compound & space group & case & functional & mean atomic volume [Å3/atom] & measured \\
\hline
La2V2O9 & C2/m & - & SevenNet-l3i5 (machine-learned potential) & 13.7 & - \\
MgCr4O8 & R-3m & - & PBEsol & 10.5 & - \\
CdS & P6_3mc & - & PBEsol & 24.6 & CdS (F-43m): volume = 24.81 Å³/atom (diffraction) \\
SbBP2 & R3m & at 4.5 gigapascals & PBEsol & 16.4 & - \\
Ag5NiSn2 & Pmm2 & uniaxially strained by +0.8% along [001] & PET-OMat-S (machine-learned potential) & 18.4 & - \\
ordered Ga0.75Al0.25N & Pm & 42% unlike-species pairs, Pm ordering & GFN1-xTB (tight binding) & 12.8 & - \\
Zr3SiO8 & C2/m & - & CHGNet 0.3.0 (machine-learned potential) & 11.8 & - \\
HfMoS5 & I4mm & - & PBEsol & 34.0 & - \\
BaGd & Pm-3m & (001) plane strained biaxially by +2% & SevenNet-0 (machine-learned potential) & 45.0 & - \\
Zn3S2Se & P3m1 & - & PET-MAD-S 1.6+D3(BJ) (machine-learned potential) & 20.3 & - \\
Al4P2AsSb & R3m & - & PET-OMat-S (machine-learned potential) & 23.6 & - \\
InF3 & P-3m1 & at 12 gigapascals & PET-OMat-S+D3(BJ) (machine-learned potential) & 12.0 & InF3 (R-3c) at ambient pressure: volume = 15.19 Å³/atom (diffraction) \\
GaScAl2O6 & Pmma & 67% unlike-species pairs, Pmma ordering & PBEsol & 9.4 & - \\
cubic HfO2 & - & - & r2SCAN+rVV10 & 10.6 & volume = 11.15 Å³/atom (diffraction) \\
AlB2N3 & Cm & (001) plane strained biaxially by -1.2% & LDA & 8.7 & - \\
CoPd3GeSi3 & Pm & - & PBE & 14.7 & - \\